With HLE17, we obtain for CdAs2 (space group I4122) (+1.6% biaxial strain in the (100) plane, other dimensions held) a conduction-band effective mass of 0.11 m_e. In experiments on unstrained CdAs2 (I4122), the electron mass is 0.2 m_e.
With hybrid DFT (HSE06), we obtain for Cd2GeTe4 (space group I-42m) (remark: doubtful) a directional harmonic mean hole mass ⟨1/mh*⟩⁻¹ of 0.349 m_e.
Calculations on BAlN₂ (space group Pca2₁) (-1.5% equibiaxial strain in (001)) with DFT-PBEsol yield a V/N of 8 Å³/atom.
Calculations on Zr₃B₂ (space group P4/mbm) with r²SCAN+SOC yield a V/N of 15 Å³/atom.
With HSE06+D3, we obtain for C₁₆H₈N₂ (space group P1̄) (P = 4 GPa) a V/N of 9 Å³/atom. In experiments on C16H8N2 (P-1) at ambient pressure, the volume is 10.40 Å³/atom (293 K, diffraction).
With PET-OMat-S (machine-learned potential), we obtain for Pd₇Sn₃ (space group C2/m) a minimum optical phonon frequency ω_min at the Γ point (imaginary modes negative) of 56.22 cm⁻¹.
With DFT (r2SCAN), we obtain for Sr₂AuBiO₆ (space group C2/m) a directional harmonic mean hole mass ⟨1/mh*⟩⁻¹ of 2.904 m_e, a G_Hill of 33.69 GPa, an aggregate Young's modulus Y (VRH) of 91.25 GPa, a νH of 0.354 and a longitudinal sound velocity vl (polycrystalline) of 4.493 km s⁻¹.
Calculations on InGa₂AlP₄ (space group I4̄) with DFT (r2SCAN) yield a C13 of 61.05 GPa, a C33 of 127.6 GPa, a C44 of 63.70 GPa, a νH of 0.253, an empirically predicted hardness HV of 7.496 GPa and a longitudinal sound velocity vl (polycrystalline) of 6.198 km s⁻¹.
Calculations on Mg₃Y₃RhAgZn (space group P6̄) with DFT-PBEsol yield a V/N of 22 Å³/atom.
With DFT (r2SCAN), we obtain for α-TeVO₄ (+1.5% (100) biaxial strain, out-of-plane dimension fixed) a mean nearest-neighbour distance of 1.843 Å, a shortest V nearest-neighbour distance of 1.706 Å and a longest V bond length in the first coordination shell of 2.104 Å.
Calculations on Zn3P2O8 (space group P-1) (-2.25% uniaxial strain along [010]) with DFT-PBEsol yield a directional harmonic mean hole mass ⟨1/mh*⟩⁻¹ of 1.733 m_e, an E_strained − E_unstrained of 1.197 meV per atom and a uniaxial stress (tension positive) of -1.469 GPa.
Calculations on SrMnNiSi₂ (space group C2) with DFT (r2SCAN) (remark: doubtful: it includes the strain energy of another functional's geometry) yield an enthalpy of formation of -0.4 eV/atom.
With rVV10+SOC, we obtain for NpSi₂ (space group C2/c) a net magnetization of 0.0 Bohr magnetons per atom.
Calculations on Sr₂W₃O₈ (space group C2/m) (-2.4% equibiaxial strain in (010)) with DFT-PBEsol yield a V/N of 13 Å³/atom.
Calculations on Ba₂SrCdTe₄ (space group P2/m) with DFT-PBEsol yield an enthalpy of formation of -1.3 eV/atom.
Calculations on UAgGa (space group P6₃/mmc) with hybrid DFT (HSE06) yield an electronic DOS in a window of about ±0.2 eV centered on the Fermi energy of 0.334 states/eV per atom, a spin polarization P close to the Fermi level of 0.18 % and a largest local magnetic moment (spin contribution) of 2.585 Bohr magnetons.
Calculations on GaSbAl4N2P4 (space group Cm) with DFT-PBEsol yield a bulk modulus K of 94 GPa.
With v2-sregTM, we obtain for Mg₂AlSi₂ (space group Immm) ([010] axis strained uniaxially by -1.6%) an electronic DOS in a window of about ±0.2 eV centered on the Fermi energy of 0.339 states/eV per atom.
Calculations on Pt₂Ni (space group P3̄m1) with r²SCAN+rVV10 yield an electronic DOS in a window of about ±0.2 eV centered on the Fermi energy of 0.735 states/eV per atom, a mean Fermi velocity ⟨vF⟩ of 5.227 10⁵ m/s, a spin polarization P close to the Fermi level of -44.95 % and a largest local magnetic moment (spin contribution) of 1.150 Bohr magnetons.
Calculations on FeRuCu2O8 (space group I-4) (on the lattice of FeRuAg2O8) with DFT-PBEsol yield an electronic DOS in a window of about ±0.4 eV centered on the Fermi energy of 0.431 states/eV per atom, a spin polarization P close to the Fermi level of 26.56 % and a largest local magnetic moment (spin contribution) of 0.933 Bohr magnetons.
With DFT-PBEsol, we obtain for CdMg₃S₃Te (space group R3m) (remark: without LO-TO splitting) a highest phonon wavenumber at q = 0 (without LO–TO splitting) of 321 cm⁻¹.
With DFT (r2SCAN), we obtain for Mg2Cd5STe6 (space group Cm) (-1% uniaxial strain along [010]) a directional harmonic mean hole mass ⟨1/mh*⟩⁻¹ of 0.444 m_e, an E_strained − E_unstrained of 0.483 meV per atom and a uniaxial stress (tension positive) of -0.412 GPa.
With hybrid DFT (HSE06), we obtain for Lu₂Ni₄InSi₃ (space group P4̄m2) a calculated energy gap of 0.0 eV.
Calculations on MgZnGe (space group P6₃/mmc) with PET-OMAD-S (machine-learned potential) yield a G_Hill of 31.41 GPa, an aggregate Young's modulus Y (VRH) of 79.65 GPa, a C11 of 141.7 GPa, a C12 of 73.80 GPa, a C13 of 14.25 GPa and a C33 of 76.70 GPa.
With HSE06+D3, we obtain for C₈H₄N₂ (space group P2₁/c) (P = 4.5 GPa) a longest H bond length in the first coordination shell of 1.078 Å and a ΔV/V of -19.05 %.
With DFT (r2SCAN), we obtain for Ta₈Nb₂Pd (space group C2/m) a shortest Nb nearest-neighbour distance of 2.836 Å and a longest Nb bond length in the first coordination shell of 2.849 Å.
Calculations on AlMoN₂ (space group P3̄m1) with DFT (r2SCAN) yield an electronic DOS in a window of about ±0.2 eV centered on the Fermi energy of 0.278 states/eV per atom and a mean Fermi velocity ⟨vF⟩ of 6.392 10⁵ m/s.
With PBEsol+SOC, we obtain for Co₃Ni (space group P6₃/mmc) a net magnetization of 1.4 Bohr magnetons per atom.
Calculations on MnRh₅Co₂ (space group I4/mmm) with MACE-MPA-0 (machine-learned potential) yield a G_Hill of 114.0 GPa, an aggregate Young's modulus Y (VRH) of 290.3 GPa, a C11 of 321.5 GPa, a C12 of 163.3 GPa, a C13 of 161.2 GPa and a C33 of 303.4 GPa.
With PBEsol+SOC, we obtain for Mn₂GeIn (space group P4/mmm) a net magnetization of 0.9 Bohr magnetons per atom.
Calculations on Zr₄MoN₄ (space group I4/m) with DFT (r2SCAN) yield a lattice constant a of 7.071 Å, a lattice constant c of 4.590 Å, a crystallographic density Dx of 7.479 g/cc, a mean nearest-neighbour distance of 2.225 Å, a shortest Zr nearest-neighbour distance of 2.223 Å and a longest Zr bond length in the first coordination shell of 2.295 Å.
Calculations on CeZnCd (space group P6₃/mmc) with SevenNet-l3i5 (machine-learned potential) yield a minimum optical phonon frequency ω_min at the Γ point (imaginary modes negative) of 61.15 cm⁻¹.